Simulation summary

## HfVNiRh5 (#123), element: Ni
r²SCAN, with a core hole results
site-averaged nickel 2p3/2 XPS binding energy calculated with a core hole: 852.31 eV
range of Ni 2p3/2 core-level binding energies across sites: 0.00 eV

## PtZn4Tl6S4 (#156)
r2SCAN meta-GGA results
flat-surface solar absorptance: 35 %
daylight transmittance at a film thickness of 200 nm: 0.0 %
intermediate principal plasma energy normalized to the largest: 1
optical reflectivity at a wavelength of 555 nm: 44 %
−ε′/ε″ (555 nm): 0.19
reflectance contrast between polarisations at 555 nm: 2 points

## Ge2ICl3 (Cm)
r²SCAN+rVV10 results
calculated EP at the smallest direct gap: 2.48 eV

## CsBOS (R3m)
r²SCAN, of the electrons alone, at long wavelengths results
birefringence Δn: 0.073
refr. index: 1.691

## PdPtP4 (P21/c)
HSE06 hybrid DFT results
calculated direct band gap: 1.39 eV
crystallographic density Dx: 7.64 g/cm^3

## SbAsF6 (#6)
r2SCAN meta-GGA results
static relative permittivity: 6.1

## NaCoO2 (#194), temperature: 300
Boltzmann equation in PET-OMat, on a structure that the potential relaxed and DFT didn't results
Tr(κL)/3 at room temperature (BTE, ML interatomic potential): 25.28 W/m-K
MLIP-BTE lattice thermal conductivity κL in the best-conducting direction at room temperature: 33.73 W/m-K
Boltzmann-transport lattice thermal conductivity κl along the poorest-conducting direction at room temperature from a machine-learned force field: 8.37 W/m-K
ratio of maximum to minimum directional lattice thermal conductivity at room temperature from the Boltzmann transport equation with a machine learning interatomic potential: 4.03
directionally averaged lattice thermal conductivity κL of the isotopically pure crystal at room temperature from the phonon BTE with an ML potential: 25.30 W/m-K
average fractional linewidth Γ/ω at room temperature from the phonon BTE with an ML potential: 1.1 %
experiment: NaCoO2 (R-3m): thermal conductivity = 37 W/(m K) (in the basal plane, 300 K)

## chalcopyrite MgSiP2 (I-42d)
r2SCAN meta-GGA results
crystallographic density Dx: 2.28 g/cm^3
formation energy with respect to competing phases: -77 meV/atom
crystal binding energy relative to isolated atoms: 3.81 eV per atom
experiment: density = 2.29 g/cm³ (chalcopyrite, from lattice constants)

## CaCdB8O14 (#6)
r2SCAN meta-GGA results
V/N: 8.1 Å^3/atom

## Na2Si(O2)3 (#150)
r2SCAN meta-GGA results
V/N: 11.8 Å^3/atom

## CuGaSi2As4 (#82)
r2SCAN meta-GGA results
V/N: 21.0 Å^3/atom

## post-perovskite CaPtO3, temperature: 300
r2SCAN meta-GGA results
four-phonon (4ph) share of scattering among the phonons responsible for heat transport at room temperature from the Peierls–Boltzmann equation in r2SCAN: 5 %
MFP below which phonons contribute 50% of κ_lat at room temperature (r²SCAN, BTE): 47.6 nm

## Ca3SnSe4 (#221)
r²SCAN+rVV10, averaged at 300 K results
average hole effective mass: 0.04 m₀

## Dy2Sc3S6 (#163)
r²SCAN, from the optical spectrum results
Drude plasma frequency: 2.35 eV

## PtZnGa (#216)
DFT (PBEsol) results
electrical resistivity at 300 K: 8.7 uOhm cm

## K2O2 (Cmce)
r²SCAN, of the electrons alone, at long wavelengths results
birefringence Δn: 0.087
refr. index: 1.569

## ThSe2 (Amm2)
r2SCAN meta-GGA results
remark: without LO-TO splitting
highest-frequency Γ mode without LO–TO splitting: 213 cm^-1

## RhAsS (#198)
r2SCAN meta-GGA results
static relative permittivity: 20.2

## Mg2Rh (#62)
r²SCAN, for the best-conducting or the mean polarisation results
lowest plasmon energy ħω_p (highest-conductivity or averaged polarization): 14.25 eV

## LaAgTi2O6 (#225)
r²SCAN, averaged at 300 K results
average hole effective mass: 2.21 m₀

## PbUO2F4 (C2/m)
r2SCAN meta-GGA results
net magnetization: 0.00 μB per atom

## BiAlTe (R-3m)
r²SCAN+rVV10 results
crystallographic density Dx: 5.87 g/cm^3
formation energy with respect to competing phases: 50 meV/atom
crystal binding energy relative to isolated atoms: 3.16 eV per atom

## TaNiH (#36)
r2SCAN meta-GGA results
formation energy from the elements: -0.15 eV per atom

## TlPbBi (#187)
DFT (PBEsol) results
ωln: 4.3 meV
clean-limit London penetration depth: 41 nm
intrinsic coherence length ξ0: 164 nm
spread of SC gap Δ(k) over the FS: 40 %
electron–phonon coupling constant times mean square phonon energy: 36 meV²